DFT results

DFT-r2SCAN gives Cs2InBi (space group #76) a theoretical band gap of 0.31 eV. DFT-HSE06 predicts that AuTaBr8 (space group #2) has a theoretical band gap of 2.19 eV. DFT-HSE06 gives SrHgO2 (space group R-3m) a theoretical band gap of 3.97 eV. DFT-r2SCAN predicts that GaGe2Sb (space group #31) has a theoretical band gap of 0.07 eV. HSEsol predicts that zinc telluride (ZnTe) (space group #136) has a theoretical band gap of 2.33 eV. Measurements on ZnTe (F-43m) find a band gap of 2.26 eV (bulk). DFT-r2SCAN predicts that Na3Al3Sb4 (space group I-43d) has a theoretical band gap of 0.82 eV. DFT-PBE gives AlTiTaO6 (space group Fdd2) a theoretical band gap of 2.90 eV. DFT-HSE06 predicts that KPt2Se3 (space group #166) has a theoretical band gap of 1.50 eV. HSE06+D3 gives Pd2TeS6 (space group #2) a theoretical band gap of 0.74 eV. DFT-HSE06 predicts that PbBeGeO4 (space group Cm) has a theoretical band gap of 5.16 eV. DFT-HSE06 gives trifluorosilane (SiHF3) (space group #36) a theoretical band gap of 9.98 eV. DFT-HSE06 gives trilithium hexafluoroaluminate (Li3AlF6) (space group #146) a theoretical band gap of 10.81 eV. DFT-HSE06 gives sodium zinc antimonide (NaZnSb) (space group #187) a theoretical band gap of 0.55 eV. GW (G0W0 from r2SCAN) predicts that AgHgSBr (space group #26) (start: r²SCAN) has a theoretical band gap of 2.86 eV. DFT-HSE06 predicts that Cs2TlSbF6 (space group #225) has a theoretical band gap of 3.22 eV. HSEsol predicts that Au3InCl6 (space group #148) has a theoretical band gap of 2.73 eV. DFT-r2SCAN predicts that TaV2Si (space group #8) has a theoretical band gap of 0.00 eV. GW (G0W0 from r2SCAN) gives Y2ScH3Te3 (space group P-62m) a theoretical band gap of 2.16 eV. DFT-r2SCAN predicts that GaTa4Se8 (space group #216) has a theoretical band gap of 0.00 eV. When GaTa4Se8 (F-43m) is measured, the band gap is 0.12 eV (cubic lacunar spinel, 300 K, optical conductivity). r2SCAN+rVV10 predicts that CsYGeS4 (space group #19) has a theoretical band gap of 2.85 eV. DFT-HSE06 gives Na4LiF5 (space group Imm2) a theoretical band gap of 8.88 eV. r2SCAN+U predicts that LiCoFeO3 (space group C2/m) has a theoretical band gap of 0.87 eV. DFT-HSE06 predicts that cesium iodate (CsIO3) (space group #31) has a theoretical band gap of 4.23 eV. Measurements on CsIO3 (R3m) find a band gap of 4.2 eV (powder). DFT-HSE06 predicts that K2CuAs (space group #63) has a theoretical band gap of 1.85 eV. DFT-HSE06 gives GeO2 (space group Pnma) a theoretical band gap of 4.64 eV. In the lab, GeO2 (rutile, P42/mnm) shows a band gap of 4.68 eV. DFT-HSE06 predicts that chalcopyrite cadmium germanium arsenide (space group #122) has a theoretical band gap of 0.44 eV. In the lab, CdGeAs2 (I-42d) shows a band gap of 0.53 eV (chalcopyrite, 298 K). DFT-HSE06 predicts that KFe2S3 (space group Cmcm) has a theoretical band gap of 2.38 eV. DFT-r2SCAN gives SrLu2Al2O7 (space group I4/mmm) a theoretical band gap of 4.80 eV. DFT-HSE06 gives Mn2Sb3O10 (space group C2/m) a theoretical band gap of 0.75 eV. r2SCAN+U+rVV10 gives ferrous iodide (FeI2) (space group #12) a theoretical band gap of 2.16 eV. HSE06+D3 predicts that CaThN2 (space group #141) has a theoretical band gap of 1.73 eV. DFT-PBE predicts that CsScSe2 (space group #166) has a theoretical band gap of 1.35 eV.